Simulation summary

| Compound | Space group | System | Theory | Shear modulus [GPa] | Young's modulus [GPa] | experiment |
|---|---|---|---|---|---|---|
| B1 ThC | - | - | r²SCAN+rVV10 | 79 | 199 | - |
| monoclinic Cd9O2S7 | P21 | - | r²SCAN+rVV10 | 16 | 44 | - |
| DyNiGe2 | Immm | - | DFT-r2SCAN | 66 | 165 | - |
| trigonal Al13Ti3O21 | P-3 | - | DFT-r2SCAN | 140 | 350 | - |
| tetragonal HfRuRh2In2 | P4mm | - | DFT-r2SCAN | 67 | 178 | - |
| hexagonal Hf5Al4 | P63/mcm | - | DFT-r2SCAN | 37 | 100 | - |
| cubic V2MnFe | Fm-3m | no spin | DFT-r2SCAN | 114 | 299 | - |
| Ti3P | Cmcm | - | DFT-PBEsol | 66 | 172 | - |
| GaP | - | - | DFT-r2SCAN | 58 | 142 | shear modulus = 55.3 GPa (isotropic average of measured elastic constants), Young's modulus = 139 GPa (polycrystal, 298 K) |
| hexagonal Ta2Nb2P3S | P-6m2 | - | DFT-r2SCAN | 127 | 315 | - |
| Sc6In2O | Fm-3m | - | DFT-r2SCAN | 43 | 110 | - |
| hexagonal Y2CTe | P63/mmc | - | r²SCAN+rVV10 | 63 | 155 | - |
| cubic YGa3 | Pm-3m | - | DFT (LDA) | 45 | 114 | - |
| VW4B3 | P4/mbm | - | DFT-r2SCAN | 208 | 518 | - |
| NiZnAs | F-43m | - | DFT-PBEsol | 30 | 84 | - |
| rhombohedral CaThB2N4 | R32 | - | DFT-r2SCAN | 63 | 168 | - |
| orthorhombic Tl3Sr2YO8 | Pmc21 | - | DFT-r2SCAN | 50 | 131 | - |
| tetragonal AlSbO4 | I41md | - | DFT-r2SCAN | 131 | 329 | - |
| orthorhombic Ti5Si4 | Pnma | - | DFT-r2SCAN | 102 | 249 | Ti5Si4 (P41212): Young's modulus = 241 GPa (polycrystal, nanoindentation at 50 mN) |
| rhombohedral LaBN2 | R-3c | - | DFT-r2SCAN | 55 | 147 | - |
| Pa2HfSiN2 | P63/mmc | - | DFT-r2SCAN | 98 | 245 | - |
| triclinic CaLuThB3N6 | P-1 | - | DFT-r2SCAN | 72 | 188 | - |
| orthorhombic In2BrCl | Pmc21 | - | r²SCAN+rVV10 | 8 | 21 | - |
| TiMoB4 | P6/mmm | - | DFT-r2SCAN | 225 | 535 | - |